With DFT-PBEsol, we obtain for AlNaS<sub>2</sub> (R3m) (remark: without LO-TO splitting) a highest phonon wavenumber at q = 0 (without LO–TO splitting) of 443 cm^-1. Calculations on AlCuTe<sub>2</sub> (I-42d) (+3% (100) biaxial strain, out-of-plane dimension fixed) with DFT (r2SCAN) (remark: without LO-TO splitting) yield a highest phonon wavenumber at q = 0 (without LO–TO splitting) of 300 cm^-1. With CHGNet 0.3.0+D3(BJ) (machine-learned potential), we obtain for SC16 GaAs (Pa-3) (ε<sub>biax</sub> = +0.75% in the (111) plane) (remark: without LO-TO splitting) a highest phonon wavenumber at q = 0 (without LO–TO splitting) of 188 cm^-1. Measurements on unstrained GaAs (F-43m) find a highest zone-centre phonon of 267.5 cm⁻¹ (zone-centre TO phonon). Calculations on GaIn<sub>2</sub>P<sub>2</sub>As (P3m1) with DFT-PBEsol (remark: without LO-TO splitting) yield a highest phonon wavenumber at q = 0 (without LO–TO splitting) of 328 cm^-1. Calculations on PdSeO3 (P21/m) (-2.4% biaxial strain in the (001) plane, other dimensions held) with rVV10 (remark: doubtful: it relaxed to a cell whose proportions differ from the given one's by over 8%; without LO-TO splitting) yield a highest phonon wavenumber at q = 0 (without LO–TO splitting) of 703 cm^-1. Calculations on AuRh<sub>2</sub>Zr (P4/mmm) with hybrid DFT (HSE06) (remark: without LO-TO splitting) yield a highest phonon wavenumber at q = 0 (without LO–TO splitting) of 202 cm^-1. With SevenNet-l3i5 (machine-learned potential), we obtain for GaTaZr (P4/nmm) (remark: without LO-TO splitting) a highest phonon wavenumber at q = 0 (without LO–TO splitting) of 219 cm^-1. With DFT-PBEsol, we obtain for SnAg<sub>4</sub>Ni (C2/m) (lattice parameters set to PdAg<sub>4</sub>Sn values) (remark: without LO-TO splitting) a highest phonon wavenumber at q = 0 (without LO–TO splitting) of 176 cm^-1. Calculations on HfZnCu<sub>2</sub>S<sub>2</sub>Te<sub>2</sub> (Fmm2) (at 4 GPa) with DFT-PBEsol (remark: without LO-TO splitting) yield a highest phonon wavenumber at q = 0 (without LO–TO splitting) of 380 cm^-1. With PET-OMat-S (machine-learned potential), we obtain for NbNi2 (Immm) (remark: without LO-TO splitting) a highest phonon wavenumber at q = 0 (without LO–TO splitting) of 228 cm^-1. Calculations on SnTi<sub>4</sub>N<sub>2</sub>O (P-6m2) with PET-OMat-S (machine-learned potential) (remark: without LO-TO splitting) yield a highest phonon wavenumber at q = 0 (without LO–TO splitting) of 609 cm^-1. Calculations on InZr<sub>3</sub>N (Pm-3m) with MACE-MPA-0 (machine-learned potential) (remark: without LO-TO splitting) yield a highest phonon wavenumber at q = 0 (without LO–TO splitting) of 331 cm^-1. Calculations on ZrSHCl (R3m) (uniaxially strained by +2.4% along [1-100]) with PET-OMat-S+D3(BJ) (machine-learned potential) (remark: without LO-TO splitting) yield a highest phonon wavenumber at q = 0 (without LO–TO splitting) of 1347 cm^-1. Calculations on BaSe<sub>3</sub> (P-42<sub>1</sub>m) with DFT-PBEsol (remark: without LO-TO splitting) yield a highest phonon wavenumber at q = 0 (without LO–TO splitting) of 242 cm^-1. Calculations on CdHg4S4Se (R3m) with PET-OMAD-S (machine-learned potential) (remark: without LO-TO splitting) yield a highest phonon wavenumber at q = 0 (without LO–TO splitting) of 283 cm^-1. With PET-OMAD-S (machine-learned potential), we obtain for orthorhombic FeS<sub>2</sub> (at 2 GPa) (remark: without LO-TO splitting) a highest phonon wavenumber at q = 0 (without LO–TO splitting) of 465 cm^-1. Experiment gives FeS2 (Pnnm) at ambient pressure a highest zone-centre phonon of 455 cm⁻¹ (Raman scattering). With DFT-PBEsol, we obtain for W<sub>2</sub>SrBa<sub>2</sub>O<sub>9</sub> (R-3m) (strained +1.12% in shear between [1-100] and [0001]) (remark: without LO-TO splitting) a highest phonon wavenumber at q = 0 (without LO–TO splitting) of 872 cm^-1. With PET-OMAD-S (machine-learned potential), we obtain for BaHOBr (P6<sub>3</sub>mc) (remark: without LO-TO splitting) a highest phonon wavenumber at q = 0 (without LO–TO splitting) of 3611 cm^-1. With r2SCAN+D3(BJ)-ATM, we obtain for BaSnWO6 (P312) (on the lattice of SrSnWO6) (remark: without LO-TO splitting) a highest phonon wavenumber at q = 0 (without LO–TO splitting) of 813 cm^-1. With DFT-PBEsol, we obtain for HgAl2PbBr4 (C2/m) (remark: without LO-TO splitting) a highest phonon wavenumber at q = 0 (without LO–TO splitting) of 278 cm^-1. Calculations on Y4AsP2Se (P2/m) with hybrid DFT (HSE06) (remark: without LO-TO splitting) yield a highest phonon wavenumber at q = 0 (without LO–TO splitting) of 308 cm^-1. With DFT-PBEsol, we obtain for TaRu5Si4 (P4/mmm) (remark: without LO-TO splitting) a highest phonon wavenumber at q = 0 (without LO–TO splitting) of 458 cm^-1. Calculations on Co<sub>2</sub>ZrBa (P4/mmm) with MACE-MPA-0 (machine-learned potential) (remark: without LO-TO splitting) yield a highest phonon wavenumber at q = 0 (without LO–TO splitting) of 168 cm^-1. With hybrid DFT (HSE06), we obtain for CuRuHf<sub>2</sub> (Fm-3m) (uniaxially strained by -0.8% along [110]) (remark: without LO-TO splitting) a highest phonon wavenumber at q = 0 (without LO–TO splitting) of 166 cm^-1.